tetragonal SrSnP (#129), (100) facet, 8.6 Å thin film by r2SCAN meta-GGA (remark: doubtful: it includes the strain energy of another functional's geometry) => specific surface energy 0.76 J/m2
rhombohedral GeSi4 (#160), neutral antisite silicon on the germanium sublattice (Si_{Ge}) (site 2 of 2), 40-atom simulation cell, Si-rich chemical potentials by SCAN (remark: doubtful: it includes the strain energy of another functional's geometry) => formation enthalpy 0.03 eV
alpha-PbO2-type SnO2 (Pbcn), (001) surface, 7.9 Å film by HSE06@PBE => computed energy band gap 2.16 eV [experiment: SnO2 (Pbcn): band gap = 3.74 eV (film, optical transmission)]
rhombohedral Sc3Al2N5 (#166), neutral aluminum vacancy (V_{Al}), 40-atom supercell, referenced to the pure elements by DFT (PBE) (remark: doubtful: it includes the strain energy of another functional's geometry) => formation enthalpy 7.92 eV
tetragonal Ba5Si3 (#130), strontium dopant on a barium site (Sr_{Ba}) (13-fold site), 1 in every 20 substituted by DFT (PBE) => density of states within about 0.4 eV of the Fermi energy 0.634 states/eV per atom
rh-In2O3, (10-11) facet, 9.1 Å thin film by SevenNet-l3i5+D3(BJ) (machine-learned potential) => specific surface energy 1.66 J/m2
B2 CoGa (#221) by PET-OMat-S (machine-learned potential) => volume per atom 12.0 Å³ per atom [experiment: volume = 11.98 Å³/atom (diffraction)]
rhombohedral WSSe (#160), free-standing 2D crystal, thickness of 2 layers by DFT (PBE) (remark: doubtful) => EA 3.22 eV